Sn2Ge5C in P3m1 | r²SCAN | crystal density: 5.656 g/cm3 | avg. NN distance rNN: 2.355 Å | cell parameter a: 3.960 Å | c-axis lattice parameter: 13.24 Å | ⟨d⟩ from the C site to its 4 NNs: 2.285 Å
Pd4LaBaAs4 in C2/m | PBEsol | crystal density: 8.430 g/cm3 | avg. NN distance rNN: 2.669 Å | cell parameter a: 11.21 Å | unit cell dimension b: 4.367 Å | c-axis lattice parameter: 8.761 Å | angle between the a and c axes of the conventional cell: 113.1 degrees
TaGa in Cmmm | PBE | crystal density: 12.42 g/cm3 | avg. NN distance rNN: 2.775 Å | cell parameter a: 3.592 Å | unit cell dimension b: 4.410 Å | c-axis lattice parameter: 4.232 Å | ⟨d⟩ from the Ga site to its 12 NNs: 2.892 Å
Fe2GeN4 in Fd-3m | PBEsol | crystal density: 6.245 g/cm3 | avg. NN distance rNN: 1.877 Å | cell parameter a: 7.996 Å | average first-shell bond length around the N site: 1.856 Å
Te8Se in C2 | PBEsol | crystal density: 6.530 g/cm3 | avg. NN distance rNN: 2.831 Å | cell parameter a: 7.395 Å | unit cell dimension b: 4.299 Å | c-axis lattice parameter: 17.59 Å | angle between the a and c axes of the conventional cell: 90.18 degrees
AlAs | PBEsol | crystal density: 3.695 g/cm3 | avg. NN distance rNN: 2.459 Å | cell parameter a: 5.680 Å | ⟨d⟩ from the As site to its 4 NNs: 2.459 Å [expt.: density 3.76 g/cm³ (zincblende), a = 5.656 Å (zinc blende)]
Zr2Sr3O7 in I4/mmm | PBE | crystal density: 5.063 g/cm3 | avg. NN distance rNN: 2.211 Å | cell parameter a: 4.166 Å | c-axis lattice parameter: 21.06 Å | ⟨d⟩ from the Zr site to its 6 NNs: 2.089 Å
PbZrBa2O6 in P4/mmm | PBEsol | crystal density: 7.315 g/cm3 | avg. NN distance rNN: 2.275 Å | cell parameter a: 4.242 Å | c-axis lattice parameter: 8.441 Å | ⟨d⟩ from the Zr site to its 6 NNs: 2.101 Å
CoPbSO in Cmcm | PBE | crystal density: 7.291 g/cm3 | avg. NN distance rNN: 2.239 Å | cell parameter a: 3.886 Å | unit cell dimension b: 12.26 Å | c-axis lattice parameter: 6.009 Å | ⟨d⟩ from the Pb site to its 10 NNs: 3.029 Å
VZrHfN3 in P3m1 | PBE (remark: doubtful) | crystal density: 9.201 g/cm3 | avg. NN distance rNN: 2.192 Å | cell parameter a: 3.161 Å | c-axis lattice parameter: 15.12 Å | ⟨d⟩ from the V site to its 6 NNs: 2.146 Å
SnSe2 in Fd-3m | r²SCAN | crystal density: 5.622 g/cm3 | avg. NN distance rNN: 2.721 Å | cell parameter a: 10.94 Å | ⟨d⟩ from the Se site to its 3 NNs: 2.721 Å [expt.: SnSe2 (trigonal, P-3m1): density 6.01 g/cm³]
BiCuPI in R3m | PBEsol | crystal density: 7.144 g/cm3 | avg. NN distance rNN: 2.696 Å | cell parameter a: 4.011 Å | c-axis lattice parameter: 21.54 Å | ⟨d⟩ from the Cu site to its 6 NNs: 2.618 Å
Bi2InAg9 in P-6m2 | PBE | crystal density: 9.848 g/cm3 | avg. NN distance rNN: 2.946 Å | cell parameter a: 3.206 Å | c-axis lattice parameter: 28.49 Å | ⟨d⟩ from the Bi site to its 12 NNs: 3.210 Å
PbSnBa2O6 in Fm-3m, (110) in-plane biaxial strain of -0.8% | PBEsol | crystal density: 7.889 g/cm3 | avg. NN distance rNN: 2.234 Å | minimum first-shell distance around O: 2.039 Å | first-shell O bond distance (max.): 2.144 Å | perpendicular strain ε⊥ along the (110) normal: 0.543 %
alpha-PbO2-type SnO2 in Pbcn | PBE | crystal density: 6.811 g/cm3 | avg. NN distance rNN: 2.059 Å | cell parameter a: 4.778 Å | unit cell dimension b: 5.811 Å | c-axis lattice parameter: 5.293 Å [expt.: a = 4.714, b = 5.727, c = 5.214 Å (powder, X-ray diffraction, on the paper's own axes); SnO2 (cassiterite, P42/mnm): density 7 g/cm³ (synthetic)]
Zn6SSe3Te2 in P3m1 | r²SCAN | crystal density: 5.266 g/cm3 | avg. NN distance rNN: 2.458 Å | cell parameter a: 4.075 Å | c-axis lattice parameter: 20.10 Å | ⟨d⟩ from the Zn site to its 4 NNs: 2.504 Å
SnY2SrO6 in R32 | PBE | crystal density: 5.123 g/cm3 | avg. NN distance rNN: 2.114 Å | cell parameter a: 5.958 Å | c-axis lattice parameter: 15.19 Å | ⟨d⟩ from the Y site to its 3 NNs: 2.164 Å
Ge3STe2 in P-3m1 | PBE | crystal density: 5.676 g/cm3 | avg. NN distance rNN: 2.880 Å | cell parameter a: 4.122 Å | c-axis lattice parameter: 10.04 Å | ⟨d⟩ from the Ge site to its 6 NNs: 2.913 Å
BiZrBaNaO6 in F-43m, (001) in-plane biaxial strain of +2.4% | PBE | crystal density: 6.032 g/cm3 | avg. NN distance rNN: 2.278 Å | minimum first-shell distance around Ba: 2.987 Å | first-shell Ba bond distance (max.): 3.037 Å | perpendicular strain ε⊥ along the (001) normal: -1.002 %
BiSnBr in P3m1 | r2SCAN+D3(BJ) | crystal density: 6.659 g/cm3 | avg. NN distance rNN: 3.042 Å | cell parameter a: 4.473 Å | c-axis lattice parameter: 5.865 Å | ⟨d⟩ from the Bi site to its 3 NNs: 2.902 Å
beta-Ti | r²SCAN | crystal density: 4.439 g/cm3 | avg. NN distance rNN: 2.855 Å | cell parameter a: 3.296 Å | ⟨d⟩ from the Ti site to its 8 NNs: 2.855 Å [expt.: density 4.35 g/cm³ (β, high-temperature phase, first solid formed on freezing), a = 3.32 Å (β, bcc, above 880 C)]
CsCl-type ZnAg | PBEsol | crystal density: 9.488 g/cm3 | avg. NN distance rNN: 2.700 Å | cell parameter a: 3.118 Å | ⟨d⟩ from the Zn site to its 8 NNs: 2.700 Å [expt.: a = 3.15 Å (β, CsCl type)]
Li2VNbO6 in R3 | PBEsol | crystal density: 4.238 g/cm3 | avg. NN distance rNN: 1.845 Å | cell parameter a: 5.044 Å | c-axis lattice parameter: 13.54 Å | ⟨d⟩ from the V site to its 6 NNs: 1.907 Å
VTiLa2O6 in P4/mmm | PBE | crystal density: 6.445 g/cm3 | avg. NN distance rNN: 2.121 Å | cell parameter a: 3.937 Å | c-axis lattice parameter: 7.857 Å | ⟨d⟩ from the V site to its 6 NNs: 1.968 Å
Hf2MgO5 in Cmcm | PBE | crystal density: 7.047 g/cm3 | avg. NN distance rNN: 2.031 Å | cell parameter a: 3.987 Å | unit cell dimension b: 10.38 Å | c-axis lattice parameter: 10.50 Å | ⟨d⟩ from the Hf site to its 6 NNs: 2.106 Å
Pt2La3 in R-3 | r²SCAN | crystal density: 9.597 g/cm3 | avg. NN distance rNN: 3.003 Å | cell parameter a: 9.137 Å | c-axis lattice parameter: 17.38 Å | ⟨d⟩ from the Pt site to its 9 NNs: 3.145 Å
CuZr5Sb3 in P63/mcm | PBE | crystal density: 7.801 g/cm3 | avg. NN distance rNN: 2.835 Å | cell parameter a: 8.633 Å | c-axis lattice parameter: 5.838 Å | ⟨d⟩ from the Cu site to its 8 NNs: 2.763 Å [expt.: a = 8.526, c = 5.786 Å (Hf5Sn3Cu type)]
HfO2 in Pca21, at 9 GPa | r²SCAN | crystal density: 11.00 g/cm3 | avg. NN distance rNN: 2.036 Å | d_min(Hf–any atom): 2.008 Å [expt.: HfO2 (phase not stated) at ambient pressure: density 10.2 g/cm³]
VTa5N3 in Cm | r²SCAN | crystal density: 14.28 g/cm3 | avg. NN distance rNN: 2.101 Å | cell parameter a: 5.213 Å | unit cell dimension b: 9.108 Å | c-axis lattice parameter: 4.889 Å | angle between the a and c axes of the conventional cell: 91.35 degrees
InScGaN3 in P3m1 | PBE | crystal density: 6.561 g/cm3 | avg. NN distance rNN: 2.232 Å | cell parameter a: 3.203 Å | c-axis lattice parameter: 7.733 Å | ⟨d⟩ from the Ga site to its 6 NNs: 2.198 Å
IrO2 in P42/mnm | PBEsol | crystal density: 11.84 g/cm3 | avg. NN distance rNN: 1.950 Å | cell parameter a: 4.467 Å | c-axis lattice parameter: 3.151 Å | ⟨d⟩ from the Ir site to its 6 NNs: 1.974 Å [expt.: density 11.7 g/cm³ (tetragonal, 298 K), a = 4.498, c = 3.154 Å (tetragonal)]
SrSi2 in P4132 | PBEsol | crystal density: 3.490 g/cm3 | avg. NN distance rNN: 2.662 Å | cell parameter a: 6.493 Å | d_min(Sr–any atom): 3.232 Å [expt.: density 3.35 g/cm³ (cubic), a = 6.535 Å (diffraction)]